Calculated properties

Mg2Ni3O8 (#12) was studied in DFT-r2SCAN, where its heat of formation equals -1.59 eV/atom.

Na2MgZnF6 (#146) was studied in DFT-r2SCAN, where its calculated lowest direct bandgap equals 5.683 eV.

CuGeF6 (#148) was studied in DFT-r2SCAN, where its volume equals 11.6 Å³ per atom.

Within DFT-PBEsol, Cr2InC (#160) is found to have an electronic density of states near the Fermi level (within about 0.2 eV) of 0.939 states/eV per atom, an average band velocity magnitude at EF of 2.359 10⁵ m/s, a G_Hill of 106.0 GPa, a Young's modulus (Voigt–Reuss–Hill average) of 265.9 GPa, a C11 of 333.7 GPa and a C12 of 107.7 GPa.

trigonal Cr5S6 was studied in DFT-r2SCAN (remark: not the ground state), where its heat of formation equals -0.96 eV/atom.

C3H9BrSn (#11) was studied in r²SCAN+D3(BJ), where its mass density equals 2.377 g/cm3, its avg. NN distance rNN equals 1.270 Å, its a-axis length equals 6.274 Å, its lattice constant b equals 7.931 Å, its length of lattice vector c equals 6.844 Å and its angle between the a and c axes of the conventional cell equals 90.76 deg.

Within DFT-r2SCAN, HfIrAg (#63) is found to have a bulk modulus of 178 GPa.

Within SOGGA, Al5N3Sb2 (I4/mmm) (remark: doubtful: it relaxed to a cell whose proportions differ from the given one's by over 8%) is found to have a volume of 14.6 Å³ per atom.

SiCl3 (R-3) was studied in PET-OMat-S+D3(BJ) (machine-learned potential), where its G_Hill equals 2.21 GPa, its Young's modulus (Voigt–Reuss–Hill average) equals 5.92 GPa, its C11 equals 13.89 GPa, its C12 equals 3.95 GPa, its C13 equals 1.23 GPa and its C33 equals 15.55 GPa.

Within MACE-MPA-0 (machine-learned potential), In3Ga2Sb2As3 (#8) is found to have a lowest optical phonon frequency at Γ (imaginary shown as negative) of 42.93 cm^-1.

C6H11AuCl2S3 (P212121) (+1% uniaxial strain along [001]) was studied in r²SCAN+D3(BJ), where its volume equals 12.1 Å³ per atom. Experimentally, unstrained C6H11AuCl2S3 (P212121) has a volume of 12.50 Å³/atom (173 K, diffraction).

Within WC, wurtzite MgSe (P63mc) (-2.25% uniaxial strain along [11-20]) is found to have an electron band mass of 0.18 m_e.

Within PET-OMat-S (machine-learned potential), PtAs (#194) (remark: without LO-TO splitting) is found to have a top zone-centre optical mode of 166 cm^-1.

TlInSn2Bi2 (#6) was studied in TM, where its calculated energy gap equals 0.00 eV.

Within DFT-HSE06, calcium thioaluminate (#87) (remark: doubtful) is found to have a hole conductivity effective mass (directional harmonic mean) of 0.833 m_e.

Within DFT-PBEsol, Ni2BC (#9) is found to have a volume of 7.9 Å³ per atom.

POF (#4) (uniaxial [001] strain of +3.6%) was studied in SG4 (remark: doubtful: the cell may not be fully relaxed), where its hole conductivity effective mass (directional harmonic mean) equals 1.297 m_e.

Within r²SCAN-L, PbS (P63mc) (+2% biaxial strain in the (0001) plane) is found to have a hole conductivity effective mass (directional harmonic mean) of 0.529 m_e. Experiment gives unstrained PbS (halite, Fm-3m) a hole mass of 0.1 m_e (density-of-states).

Within HSE03, hcp copper is found to have an electronic density of states near the Fermi level (within about 0.2 eV) of 0.251 states/eV per atom and an average band velocity magnitude at EF of 12.76 10⁵ m/s.

Within r²SCANh, stannite copper cadmium tin sulfide (#121) is found to have a calculated lowest direct bandgap of 1.015 eV. Experimentally, it has a band gap of 1.41 eV.

Within DFT-PBEsol, Ga4NP2Sb (#156) is found to have a volume of 19.7 Å³ per atom.

Within DFT-HSE06, CaSc2FeO6 (#148) is found to have a maximum local spin moment of 2.036 Bohr magnetons.

ZrNi2Si2 (#139) (+6.75% shear, axes [100] and [001]) was studied in DFT-PBEsol, where its electronic density of states near the Fermi level (within about 0.2 eV) equals 0.574 states/eV per atom, its E(ε) − E(0) equals 19.64 meV per atom and its shear stress equals 6.962 GPa.

Within DFT-PBEsol, CoPtNiGa (P4/nmm) is found to have a mass density of 12.87 g/cm3, an avg. NN distance rNN of 2.505 Å, an a-axis length of 3.817 Å, a length of lattice vector c of 6.774 Å and an average distance from the Co site to its 12 nearest neighbors of 2.542 Å.

Within MACE-MPA-0 (machine-learned potential), Zn3SeTe2 (#21) ((001) plane strained biaxially by +0.75%) is found to have a volume of 25.1 Å³ per atom.

WAlS4 (#65) was studied in PET-MAD-S 1.6 (machine-learned potential), where its volume equals 18.8 Å³ per atom.

Within DFT-HSE06, Pt3Ir2PdNi6 (#25) (remark: doubtful: the cell isn't fully relaxed) is found to have a heat of formation of -0.17 eV/atom.

LiVPtZn (F-43m) was studied in HSE12s, where its calculated energy gap equals 0.70 eV.

Within DFT-r2SCAN, GaAl2B2Sb5 (#160) (at 4 GPa) is found to have an a-axis length of 4.025 Å, a length of lattice vector c of 100.4 Å, a mass density of 5.334 g/cm3, an avg. NN distance rNN of 2.417 Å, a shortest B–neighbor distance in the first coordination shell of 2.250 Å and a longest B–X distance (X = first-shell neighbor) of 2.417 Å.

Mg4NiPdGe2 (P-6m2) was studied in DFT-r2SCAN, where its electronic density of states near the Fermi level (within about 0.2 eV) equals 0.285 states/eV per atom.

Within DFT-HSE06, Y2MnS4 (#227) (uniaxial [001] strain of +3%) is found to have a magnetic moment per atom of 0.71 μ_B/atom.

Within r²SCAN+D3(BJ), In4Ga2Se5S (#156) (at 4 GPa) is found to have an electron band mass of 0.13 m_e.